Computed values

We ran r2SCAN meta-GGA on ordered Mg$_{0.25}$Cd$_{0.75}$S (R3m) ((10$\bar{1}$0) in-plane biaxial strain of -3%) and found that its softest optical mode frequency at q = 0 (negative if unstable) is 30.44 cm-1.

We ran r2SCAN meta-GGA on Ca3Fe2O5 (Immm) and found that its ΔE$_f$ is -2.44 eV per atom.

When TiNb$_2$AlC$_3$ (R3m) is calculated with DFT (PBEsol) (remark: doubtful: the cell is unstable against strain in DFT), the elastic modulus C$_{11}$ is 368.9 GPa, the elastic modulus C$_{12}$ is 169.5 GPa, the elastic modulus C$_{13}$ is 121.1 GPa, the elastic modulus C$_{33}$ is 303.4 GPa and the elastic modulus C$_{44}$ is -231.2 GPa.

We ran r2SCAN meta-GGA on RhCu5 (R32) and found that its mean atomic volume is 12.0 Å3/atom.

When ordered PbGe$_{0.5}$Si$_{3.5}$ (Imm2) (cell parameters taken from Sn$_2$GeSi$_7$) is calculated with r2SCAN meta-GGA, the ⟨d$_{NN}$⟩ is 2.417 Å and the average Pb-site bond length (4 nearest neighbors) is 2.599 Å.

We ran r2SCAN meta-GGA on Nb4CuIn (I422) and found that its density of states N(E) averaged over approximately E$_F$ ± 0.2 eV is 0.796 states/eV per atom.

We ran SCAN on zirconium dialuminide (P6/mmm) (uniaxial strain ∥ [1$\bar{1}$00]: -1.5%) and found that its density of states N(E) averaged over approximately E$_F$ ± 0.2 eV is 0.358 states/eV per atom, its avg. Fermi velocity v$_F$ is 6.737 10⁵ m/s, its strain energy per atom is 2.455 meV atom⁻¹ and its uniaxial stress (+ tensile, − compressive) is -2.852 GPa.

When Ti$_2$Cr$_2$CN (Imma) is calculated with MACE-MPA-0 (machine-learned potential), the compression modulus is 245 GPa.

We ran PET-OMat-S (machine-learned potential) on La2Pd2SiAs (P-6m2) (at 2 GPa) (remark: without LO-TO splitting) and found that its highest Γ-point phonon frequency is 274 cm-1.

When W2SnS3Se3 (Cm) (+1.6% biaxial strain in the (001) plane, other dimensions held) is calculated with HSE06+D3(BJ), the calculated E$_g$ (direct) is 0.917 eV, the strain energy per atom is 7.387 meV atom⁻¹ and the average in-plane stress (σ$_{xx}$ + σ$_{yy}$)/2 (tensile > 0) is 3.599 GPa.

We ran revTPSS on tetragonal zircon BiVO4 (I41/amd) and found that its calculated E$_g$ (direct) is 2.527 eV.

We ran SOGGA on ordered Al$_2$Se$_{2.5}$S$_{0.5}$ (P1) and found that its hole conductivity effective mass (directional harmonic mean) is 1.008 m₀, its highest zone-center phonon frequency of the computed cell is 425.1 cm-1 and its formation energy referenced to the Cc phases of Al$_2$Se$_3$ and Al$_2$S$_3$ is 3.803 meV atom⁻¹.

We ran DFT (PBEsol) on LaGeTaO$_6$ (P$\bar{3}$1c) and found that its ΔE$_f$ is -2.74 eV per atom.

We ran AM05 on Ti$_4$MoPd (P4/mmm) and found that its density of states N(E) averaged over approximately E$_F$ ± 0.2 eV is 1.235 states/eV per atom.

We ran DFT (PBEsol) on Sc$_3$PdAg$_2$ (P4/mmm) and found that its compression modulus is 101 GPa.

When MnRu$_3$Sn$_8$ (P422) is calculated with MACE-MPA-0 (machine-learned potential), the Debye temperature from elastic constants is 282.9 K.

We ran r2SCAN meta-GGA on Ti$_5$Fe (P4/mmm) and found that its mass density is 5.194 g cm⁻³, its ⟨d$_{NN}$⟩ is 2.706 Å, its unit-cell edge length a is 2.952 Å, its unit-cell parameter c is 10.83 Å and its average Ti-site bond length (first coordination sphere) is 2.941 Å.

When InGa2Se2 (R3m) is calculated with HSE06 hybrid DFT, the calculated band-gap energy is 0.00 eV.

When ordered BaS$_{0.25}$Se$_{0.75}$ (Cmmm) ((100) in-plane biaxial strain of -2.4%) is calculated with HSE06 hybrid DFT, the calculated E$_g$ (direct) is 2.771 eV.

We ran DFT (PBEsol) on MnGaGe (P4/nmm) (uniaxial strain ∥ [100]: -0.8%) and found that its net magnetic moment μ is 0.57 μB per atom. In the lab, unstrained MnGaGe (Cu2Sb type, P4/nmm) shows a saturation moment per atom of 0.553 μB.

We ran HSE06 hybrid DFT on Ag$_2$YGaSe$_4$ (I$\bar{4}$) and found that its calculated band-gap energy is 2.22 eV.

We ran DFT (PBEsol) on Li12Bi3Sb (Pm-3m) and found that its compression modulus is 31 GPa.

We ran HSE06 hybrid DFT on Ti$_6$HfV$_2$In$_3$ (Cmmm) and found that its softest optical mode frequency at q = 0 (negative if unstable) is -85.87 cm-1.

When YSc$_2$AlN$_4$ (R$\bar{3}$m) ((10$\bar{1}$0) in-plane biaxial strain of +1.6%) is calculated with r²SCAN+D3(BJ)-ATM, the calculated band-gap energy is 0.60 eV.

We ran PET-OMat-S (machine-learned potential) on ordered Sr$_{0.5}$Ca$_{0.5}$O$_2$ (C2) ((001) in-plane biaxial strain of +1.5%) and found that its strain energy per atom is 2.544 meV atom⁻¹ and its average in-plane stress (σ$_{xx}$ + σ$_{yy}$)/2 (tensile > 0) is 1.870 GPa.

We ran HSE06 hybrid DFT on BaAlCu2 (R3m) and found that its elastic modulus C$_{44}$ is -9.83 GPa.

When Sc$_2$ZnAl (P4/mmm) is calculated with SG4, the softest optical mode frequency at q = 0 (negative if unstable) is 154.0 cm-1.

When FeAsTe (P2$_1$/c) (uniaxial strain ∥ [010]: -2%) is calculated with PET-OMat-S (machine-learned potential), the mean atomic volume is 18.0 Å3/atom.

When Cu$_2$AgVTe$_4$ (P$\bar{4}$2m) is calculated with DFT (PBEsol), the Debye temperature from elastic constants is 175.4 K and the hole conductivity effective mass (directional harmonic mean) is 0.397 m₀.

We ran r2SCAN meta-GGA on Al$_2$SSe$_2$ (Imm2) and found that its hole conductivity effective mass (directional harmonic mean) is 1.257 m₀.

We ran r2SCAN meta-GGA on Ge$_3$C (R$\bar{3}$m) ((0001) in-plane biaxial strain of +1.6%) (remark: without LO-TO splitting) and found that its highest Γ-point phonon frequency is 644 cm-1.

When 8H-zinc sulfide ((11$\bar{2}$0) in-plane biaxial strain of +1.6%) is calculated with DFT (PBEsol), the mean atomic volume is 19.6 Å3/atom. In the lab, unstrained ZnS (8-layer polytype, P63mc) shows a volume of 19.71 Å³/atom (diffraction).